DFT results

Q: What does r2SCAN+rVV10 give for C18H12Br2MnN6 [P-1, #2]?
A: The Neel temperature is 0.17 K.

Q: What does r2SCAN give for GaCrSe3 [Pnma]?
A: The Neel temperature is 81 K and the fastest magnon speed is 3.3 km/s.

Task: estimate the r2SCAN result for SrFePdP [P4/nmm].
Answer: Neel temperature 217 K and slowest magnon speed 9.9 km/s

Q: What does r2SCAN+U give for Rb2CaEuSb2 [P-4m2, #115]?
A: The Neel temperature is 13 K.

Q: What does r2SCAN give for FeNb2Se4 [C2/m, #12] (remark: With all its spins parallel, the crystal lies 68 meV per spin above this order in r2SCAN, which is far more than in the model. So its spins don't follow the model, and none of these values can be relied on)?
A: The Neel temperature is 81 K, the mean field temperature is 108 K, the Curie Weiss temperature is -93 K and the magnon bandwidth is 25 meV.

Q: What does r2SCAN give for ZrCrGe [Pnma, #62]?
A: The Neel temperature is 914 K, the fastest magnon speed is 93 km/s and the slowest magnon speed is 66 km/s.

Q: What does r2SCAN give for BiRuO4 [Pc]?
A: The Neel temperature is 240 K and the slowest magnon speed is 8.4 km/s.

Q: What does r2SCAN give for CsMnP [P4/nmm, #129]?
A: The Neel temperature is 319 K, the mean field temperature is 1040 K and the Curie Weiss temperature is -2240 K.

Task: estimate the r2SCAN result for RbMnSb [P4/nmm, #129].
Answer: Neel temperature 243 K and fastest magnon speed 25 km/s

Q: What does r2SCAN give for Ni2VSe4 [P-42m, #111]?
A: The Neel temperature is 238 K.

Task: estimate the r2SCAN result for CaY2Sc [P4/mmm, #123].
Answer: Neel temperature 403 K, mean field temperature 523 K and slowest magnon speed 97 km/s

Q: What does r2SCAN give for SrCr2O4 [P21/m, #11]?
A: The Neel temperature is 69 K, the mean field temperature is 167 K, the Curie Weiss temperature is -164 K, the magnon bandwidth is 32 meV, the fastest magnon speed is 7.0 km/s and the slowest magnon speed is 1.9 km/s.

In experiments on NiCr2S4 (C2/m), the Néel temperature is 180 K (by neutron diffraction, on a powder).
Task: estimate the r2SCAN result for NiCr2S4 [C2/m].
Answer: Neel temperature 157 K, mean field temperature 254 K and magnon bandwidth 70 meV

Q: What does r2SCAN give for Na2CuMnO4 [P2/m, #10]?
A: The Neel temperature is 71 K, the Curie Weiss temperature is -227 K and the fastest magnon speed is 13 km/s.

Task: estimate the r2SCAN result for CaFeZnP [P4/nmm, #129].
Answer: Neel temperature 403 K and slowest magnon speed 39 km/s

When Mn4Nb2O9 (P-3c1) is measured, the Néel temperature is 110 K (corundum type) and the Curie-Weiss temperature is -250 K (magnetic susceptibility).
Task: estimate the r2SCAN result for Mn4Nb2O9 [P-3c1, #165].
Answer: Neel temperature 137 K, mean field temperature 215 K, Curie Weiss temperature -282 K, magnon bandwidth 25 meV, fastest magnon speed 8.2 km/s and slowest magnon speed 5.0 km/s

Q: What does r2SCAN give for MnScN2 [C2/m]?
A: The Neel temperature is 237 K, the mean field temperature is 405 K and the magnon bandwidth is 60 meV.

Task: estimate the r2SCAN result for Hf2TiTe4 [C2/m].
Answer: Neel temperature 127 K and Curie Weiss temperature 84 K

As measured, CaMn2Bi2 (P-3m1) has a Néel temperature of 150 K (by magnetic susceptibility and heat capacity, on a single crystal).
Task: estimate the r2SCAN result for CaMn2Bi2 [P-3m1].
Answer: Neel temperature 101 K, mean field temperature 417 K and magnon bandwidth 33 meV

Q: What does r2SCAN give for V3PdAg [I4mm] (remark: The state that began with all its spins parallel has lost its moments, and lies 53 meV per spin above this order in r2SCAN, which is far less than parallel spins do in the model. So its spins don't follow the model, and none of these values can be relied on)?
A: The Neel temperature is 577 K, the mean field temperature is 952 K, the Curie Weiss temperature is -324 K, the magnon bandwidth is 492 meV and the fastest magnon speed is 99 km/s.

Q: What does r2SCAN give for MgCo2Ga3 [Cmcm, #63] (remark: The state that began with all its spins parallel has lost its moments, and lies 24 meV per spin above this order in r2SCAN, which is far less than parallel spins do in the model. So its spins don't follow the model, and none of these values can be relied on)?
A: The Neel temperature is 528 K.

Q: What does r2SCAN give for VPd4Ag [Pmmm, #47]?
A: The Neel temperature is 296 K and the fastest magnon speed is 93 km/s.

Q: What does r2SCAN give for NiRhIrPt [P4mm, #99]?
A: The Neel temperature is 129 K, the mean field temperature is 157 K, the Curie Weiss temperature is 9.7 K and the magnon bandwidth is 202 meV.

Task: estimate the r2SCAN result for SrCaMnTiO6 [P4mm, #99].
Answer: Neel temperature 71 K, mean field temperature 189 K, Curie Weiss temperature -250 K, magnon bandwidth 32 meV, fastest magnon speed 13 km/s and slowest magnon speed 1.1 km/s